First-principles data

When NbMo₂N₃ (space group P3̄m1) is calculated with MACE-MPA-0 (machine-learned potential), the Voigt–Reuss–Hill shear modulus is 183.2 GPa, the Young's modulus (Voigt–Reuss–Hill average) is 473.5 GPa, the C11 is 599.1 GPa, the C12 is 263.9 GPa, the C13 is 223.3 GPa and the C33 is 817.4 GPa.

We ran PBEsol on In₂CdO₄ (space group I4/mmm) (under 4 GPa) and found that its average DOS within approximately ±0.2 eV of the Fermi level is 0.084 states/eV per atom.

When SrMn2O4 (space group C2/c) (+1% uniaxial strain along [100]) is calculated with PET-OMat-S (machine-learned potential), the cell volume per atom is 13.3 A^3/atom.

We ran HSE06 on Al₅P₂As₃ (space group I4̄m2) (-2% [100] uniaxial strain) and found that its computed smallest valence-to-conduction band gap at the same k-point is 2.174 eV.

We ran vdW-DF-cx on Bi2FeAlO6 (space group R3) (remark: not the ground state; doubtful) and found that its directionally averaged hole effective mass (harmonic mean) is 3.817 m0.

We ran PBEsol on CoAg3 (space group Pmm2) and found that its average DOS within approximately ±0.2 eV of the Fermi level is 0.981 states/eV per atom, its Fermi velocity averaged over the Fermi surface is 2.619 10⁵ m/s, its spin polarization near the Fermi level is -71.67 % and its maximum site-projected spin moment is 1.719 μB.

When alpha-potassium bifluoride (+0.75% [100] uniaxial strain) is calculated with PBE, the c is 6.900 Å, the density is 2.271 g/cc, the nearest-neighbor distance averaged over all atoms is 1.565 Å, the shortest H–X distance (X in the first shell) is 1.152 Å, the longest H–neighbour distance in the first coordination sphere is 1.152 Å and the mean strain normal to the load axis is -0.218 %. Experimentally, unstrained KHF2 (tetragonal, I4/mcm) has a = 5.67, c = 6.81 Å. Experimentally, unstrained KHF2 (α, I4/mcm) has a density of 2.37 g/cm³ (relative density).

We ran B3LYP on sodium niobate (space group R3m) and found that its computed smallest valence-to-conduction band gap at the same k-point is 5.127 eV. Experimentally, NaNbO3 (Pbcm) has a smallest direct gap of 4.45 eV (295 K, spectroscopic ellipsometry).

We ran PBE+U on Lu₂Mn₂BiO₇ (space group Cmc2₁) and found that its cell volume per atom is 13.3 A^3/atom.

We ran PBE on Lu₁₂Cr₂Sn₃ (space group I4/mmm) and found that its formation energy from the elements is -0.23 eV/atom.

When V₆AlSb (space group Pm3̄) (using the Nb₆AlSb cell parameters) is calculated with PBE, the average DOS within approximately ±0.2 eV of the Fermi level is 1.617 states/eV per atom.

When BaNiS₂ (space group P4/nmm) (-1% [110] uniaxial strain) is calculated with vdW-DF2 (remark: doubtful), the average DOS within approximately ±0.2 eV of the Fermi level is 0.620 states/eV per atom.

When SiSn (space group R3̄m) is calculated with TPSS, the computed energy gap is 0.36 eV.

When a 2D sheet of SnGeSe₄ (biaxial strain ε∥ = -2.4%) is calculated with PET-OMAD-S (machine-learned potential) (remark: without LO-TO splitting), the highest phonon wavenumber at q = 0 (without LO–TO splitting) is 275 1/cm.

When Ca2Hg3Ge (space group R-3m) (+1% uniaxial strain along [11-20]) is calculated with PBE, the cell volume per atom is 25.3 A^3/atom.

We ran PBEsol on Cs₃BrI₂ (space group P4/mmm) ((001) biaxial strain, ε = +1.5%) and found that its CBM effective mass is 0.29 m0.

We ran rev-vdW-DF2 on SnGe₃Se₄ (space group Pm) and found that its a-axis length is 4.415 Å, its cell parameter along the b axis is 3.964 Å, its c is 11.22 Å, its density is 5.520 g/cc, its nearest-neighbor distance averaged over all atoms is 2.615 Å and its conventional unit-cell parameter β is 90.45 deg.

When CsRbCl₂ (space group P4/mmm) ((001) biaxial strain, ε = +1%) is calculated with PBE, the cell volume per atom is 35.2 A^3/atom.

When barium hexaboride (space group Pm3̄m) ((111) biaxial strain, ε = -1.5%) is calculated with AM05, the E_strained − E_unstrained is 5.298 meV atom⁻¹ and the average in-plane normal stress (+ tensile, − compressive) is -5.138 GPa.

We ran PET-OMAD-S (machine-learned potential) on nickel hydride (space group P4₂/mmc) and found that its cell volume per atom is 6.8 A^3/atom.

When Hg₅S₄Se (space group I4̄m2) is calculated with LAK, the formation energy from the elements is -0.07 eV/atom.

When Bi2CoAlO6 (space group Pmm2) (-2.4% biaxial strain in the (001) plane) is calculated with rev-vdW-DF2 (remark: not the ground state), the longest Bi–neighbour distance in the first coordination sphere is 2.320 Å and the out-of-plane strain normal to (001) is 2.614 %.

We ran PBEsol on B2 nickel monoaluminide (space group Pm3̄m) ((111) biaxial strain, ε = +0.8%) (remark: without LO-TO splitting) and found that its highest phonon wavenumber at q = 0 (without LO–TO splitting) is 307 1/cm.

When HfTi3O8 (space group Immm) (+3.6% biaxial strain in the (001) plane) is calculated with PBE (remark: doubtful), the CBM effective mass is 1.15 m0.

We ran CHGNet 0.3.0 (machine-learned potential) on Au (space group Im-3m) and found that its C11 is 122.5 GPa, its C12 is 130.1 GPa and its C44 is 0.52 GPa.

When BaPbRu₂O₆ (space group I4̄2m) is calculated with LDA, the average DOS within approximately ±0.2 eV of the Fermi level is 0.720 states/eV per atom, the spin polarization near the Fermi level is -3.28 % and the maximum site-projected spin moment is 0.719 μB.

When Zn2Ge2Se3Te3 (space group Cm) (on the lattice of Zn2Si2Se3Te3) is calculated with LDA (remark: doubtful: this method may have relaxed the cell to another structure than the given one), the average DOS within approximately ±0.2 eV of the Fermi level is 0.611 states/eV per atom.

We ran r2SCAN on PtLi₄ (space group Im3̄m) and found that its cell volume per atom is 19.2 A^3/atom.

When BaCaZr₂O₆ (space group Imm2) (under +3% shear between [001] and [010]) is calculated with PBE, the computed energy gap is 3.70 eV.

We ran revPBE on Li₂PbGeTe₄ (space group I4̄) (remark: doubtful: it includes the strain energy of another functional's geometry) and found that its formation energy from the elements is -0.44 eV/atom.

When ScLaBiAlO6 (space group R3) is calculated with LDA, the directionally averaged hole effective mass (harmonic mean) is 3.394 m0.

When chalcopyrite magnesium silicon nitride (uniaxial [001] strain of +1.6%, laterally clamped) is calculated with HSE06, the computed energy gap is 4.68 eV. Experimentally, unstrained MgSiN2 (Pna21) has a band gap of 5.6 eV (X-ray emission and absorption).